First-principles data

Formula, Space group, Theory, Cell volume per atom [A^3/atom], observed
V₅W₇, C2/m, r²SCAN, 15, -
Gd2InGe2, P4/mbm, r²SCAN, 23, "volume 22.78 Å³/atom (120 K, diffraction)"
K₄Y₃ScSe₈, R-3m, r²SCAN+rVV10, 28, -
CsVF₆, R-3m, r²SCAN, 18, -
SrPt2Sb2, P21/m, r²SCAN, 23, -
La₂CuAl₃, Fmmm, r²SCAN, 24, -
CaCr₂O₇, P2₁, r²SCAN, 17, -
Ra₂Mg₃H₁₀, C2/m, r²SCAN, 13, -
La₇Co₂Ga₂, Cmmm, r²SCAN, 29, -
Cs₃AgPd₂F₉, P-3m1, r²SCAN, 17, -
Mg₂Au₈Zn, Immm, r²SCAN, 18, -
La₂YNi₄Ga₂, C2/m, r²SCAN, 19, -
CePd₂Ga₂, P4/nmm, r²SCAN, 19, -
Rb₂Np₃ZrO₁₂, R-3m, r²SCAN+U, 18, -
RbSbS6, P21/c, r²SCAN+rVV10, 27, -
Hf3Ni2Pd2As4, Pm, r²SCAN, 17, -
Y₂IrGe₂, P4/mbm, r²SCAN, 20, -
RbVF4, C2/c, r²SCAN+U, 15, -
MgIrPdSn, F-43m, r²SCAN, 16, -
SrCd₃O₄, Cmmm, r²SCAN, 14, -
LaV₂O₆(IO₃), Pbcm, r²SCAN, 15, "volume 14.53 Å³/atom (293 K, diffraction)"
Sr₂PtAuGa₄, Amm2, r²SCAN, 22, -
Sr₂BiRuO₆, P2₁/c, r²SCAN, 14, -
Mn2OF2, P1, r²SCAN+U, 13, -